Q: What does r²SCAN give for CaGa₂O₅Pt [Pnma, #62]?
A: The calculated band gap is 1.51 eV.

Task: estimate the r2SCAN+U+rVV10 result for alpha-chromium(IV) fluoride.
Answer: calculated band gap 1.50 eV

Q: What does HSE06 give for GdCd4O(BO3)3 [Cm]?
A: The calculated band gap is 3.71 eV.

Task: estimate the r²SCAN result for CHf₆Zr₂ [I4/mmm, #139].
Answer: calculated band gap 0.00 eV

Task: estimate the HSE06 result for PtTiS2 [P3m1].
Answer: calculated band gap 0.35 eV

Q: What does r²SCAN give for AsFeNiSb [P2₁/m, #11]?
A: The calculated band gap is 0.00 eV.

Task: estimate the r2SCAN+rVV10 result for B8 aluminium arsenide (no spin).
Answer: calculated band gap 0.00 eV
Experiment gives AlAs (F-43m) a band gap of 2.16 eV.

Task: estimate the r²SCAN result for CoNi₄Zr [F4̄3m, #216].
Answer: calculated band gap 0.00 eV